DFT results

Calculations on Pt4SSe4Te3 [P3m1] (+0.75% biaxial strain in the (0001) plane) with PBE+D3(BJ) yield a volume of 21 Å³ per atom.

Calculations on CrAg3O3 [P42/mnm, no. 136] with PBE+U yield a lattice constant a of 9.599 Å and a lattice constant c of 4.365 Å.

Calculations on WAsBr [P-6m2, no. 187] with LDA yield a density of states within about 0.2 eV of the Fermi level of 0.769 states/eV per atom.

Calculations on Co2SrK2F8 [R-3m, no. 166] with PBE+U yield a formation energy of -2.9 eV per atom.

Calculations on a 2D sheet of Mo3SSe5 with PBEsol (remark: doubtful) yield an electron affinity of 4.7 eV.

Calculations on Pt3La3As4 [I-43d, no. 220] with PET-MAD-S 1.6 (machine-learned potential) yield a formation energy of -1.2 eV per atom.

Calculations on Sn2Ni2O7 [Fd-3m, no. 227] with r²SCAN yield a magnetic moment of 0.2 μB per atom.

With PBE, we obtain for PdIn [Pm-3m] (at 3 GPa) a volume of 18 Å³ per atom.

With r²SCAN, we obtain for Ba5Fe4CO13 [Pm] a magnetic moment of 0.0 μB per atom.

With PBEsol, we obtain for 2H-silicon carbide (under biaxial strain of -1.2% in the (10-10) plane) a volume of 10 Å³ per atom. As measured, unstrained SiC (P63mc) has a volume of 10.34 Å³/atom (diffraction).

With PET-OMat-S (machine-learned potential), we obtain for cesium silver antimony bromide double perovskite a volume of 37 Å³ per atom.

With MACE-MPA-0 (machine-learned potential), we obtain for In4AlP3As2 [R3m] (-2.4% biaxial strain in the (0001) plane) an energy relative to the unstrained cell of 13.01 meV/atom and a mean in-plane stress, positive in tension of -3.372 GPa.

Calculations on Al2ScGaO6 [Pmma, no. 51] (Pmma site ordering, fraction of unlike pairs = 33%) with MACE-MPA-0 (machine-learned potential) yield a formation energy of -2.9 eV per atom.

Calculations on AlGaBN3 [Cm, no. 8] with MACE-MPA-0+D3(BJ) (machine-learned potential) yield a formation energy of -0.6 eV per atom.

With MACE-MPA-0+D3(BJ) (machine-learned potential), we obtain for SnTi2BaO6 [P4/mmm, no. 123] (remark: without LO-TO splitting) a highest zone-center phonon of 713 cm⁻¹.

Calculations on a sheet of GeSSe with r²SCAN (remark: doubtful) yield an ionization energy of 6.0 eV.

With PBE+D3(BJ), we obtain for ReTi2WS8 [P-6m2, no. 187] a lattice constant a of 3.233 Å, a lattice constant c of 23.40 Å, a density of 5.662 g/cm³, a mean distance to the nearest neighbour of 2.407 Å, a shortest distance from Ti to its first shell of neighbours of 2.399 Å and a longest distance from Ti to its first shell of neighbours of 2.418 Å.

With PBE, we obtain for LuScO3 [P3m1, no. 156] (remark: doubtful: the cell is unstable against strain in DFT) an elastic constant C11 of 265.6 GPa, an elastic constant C12 of 153.8 GPa, an elastic constant C13 of 104.8 GPa, an elastic constant C33 of 178.9 GPa and an elastic constant C44 of 79.60 GPa.

Calculations on In5BN6 [P31m, no. 157] with PBEsol yield an elastic constant C44 of 63.51 GPa, a Poisson's ratio (Hill average) of 0.308, a longitudinal speed of sound in a polycrystal of 6.002 km/s, a transverse speed of sound in a polycrystal of 3.159 km/s and an elastic Debye temperature of 443.4 K.

Calculations on L10 TiGa [P4/mmm] (-1.2% uniaxial strain along [001]) with r²SCAN (remark: without LO-TO splitting) yield a highest zone-center phonon of 275 cm⁻¹.

Calculations on VTaAl2O8 [P2, no. 3] with r²SCAN yield a volume of 10 Å³ per atom.

Calculations on Ag2CoPb [Fm-3m] with PET-OMat-S (machine-learned potential) (remark: not the ground state; without LO-TO splitting) yield a highest zone-center phonon of 119 cm⁻¹.

With PBEsol, we obtain for VMnO3 [R-3, no. 148] (at 6 gigapascals) a largest spin moment on one atom of 3.816 μB.

With HSE06@PBE, we obtain for Au3Y3Sb4 [I-43d, no. 220] (under biaxial strain of +1.2% in the (001) plane) a calculated smallest direct gap of 1.069 eV.